{"compound": "intermetallic Ag5In", "space_group": "Cmmm", "method": "r2SCAN", "bare intraband plasma frequency ħω_p [eV]": 8.12, "lowest of the three principal unscreened plasma energies [eV]": 7.86, "plasmonic figure of merit −ε′/ε″ at 633 nm": 3.5, "solar absorptance of an opaque sample [%]": 14, "T_vis of a 10 nm film [%]": 44, "width of the hyperbolic region [eV]": 0.00}
{"compound": "CdCu2B2O6", "space_group": "P21/c", "method": "r2SCAN", "atomic volume [Å³/atom]": 11, "experiment": "volume = 10.79 Å³/atom (diffraction)"}